DFT results

Compound & Space group & System & experiment & Functional & Volume [Å3/atom] \\
\hline
NaAlSn & P4/nmm & - & - & r²SCAN & 25.2 \\
monoclinic CClOF₃ & Cm & - & - & rev-vdW-DF2 & 18.6 \\
Tl3SeCl & Pnma & - & - & r2SCAN+rVV10 & 30.7 \\
PdH2 & Fm-3m & - & - & r²SCAN & 7.3 \\
monoclinic Si₂P₄O₃F₂ & P2₁ & - & - & r2SCAN+rVV10 & 17.9 \\
tetragonal Ga₂Au₂Te & I4/mmm & - & - & GGA-PBEsol & 19.9 \\
tetragonal ordered In₀.₅Al₀.₅Te & I4/mcm & - & - & r2SCAN+rVV10 & 30.3 \\
chalcopyrite FeCuS₂ & - & - & volume = 18.22 Å³/atom (diffraction) & r²SCAN & 18.0 \\
rhombohedral Sn₂BaP₂ & R3̄m & - & - & r²SCAN & 27.9 \\
tetragonal ZnAu₂Hf & P4/mmm & - & - & r²SCAN & 17.3 \\
tetragonal BeLa₂N₂ & I4/mmm & - & - & GGA-PBE & 16.5 \\
tetragonal CaNaSb & P4/nmm & - & - & r2SCAN+rVV10 & 34.4 \\
tetragonal VZrGe & I4/mmm & - & - & r²SCAN & 16.9 \\
GdZrH4 & P4/mmm & - & - & r²SCAN & 10.6 \\
orthorhombic RhO₂H & Pmn2₁ & - & - & optB86b-vdW & 8.3 \\
CsI2Br & R3m & - & - & r2SCAN+rVV10 & 42.2 \\
trigonal In₄BaP₄ & P3̄m1 & - & - & r²SCAN & 27.2 \\
trigonal Pd₂Ba₃Li₇ & P3̄m1 & ISPIN = 1 & - & r²SCAN & 28.5 \\
orthorhombic ZnRb₂GeO₄ & Cmc2₁ & - & - & r²SCAN & 17.5 \\
monoclinic K₂NaNb₂O₁₄P₃ & Cc & - & - & r²SCAN & 13.5 \\
Hg2WTe2O8 & P-1 & - & - & HSE & 20.5 \\
SrIn4 & I4/mmm & - & - & r²SCAN & 29.2 \\
FeB-type YPt & Pnma & - & - & r²SCAN & 22.1 \\
tetragonal ordered PdCd₀.₅Zn₀.₅ & P4/mmm & - & - & r²SCAN & 15.5 \\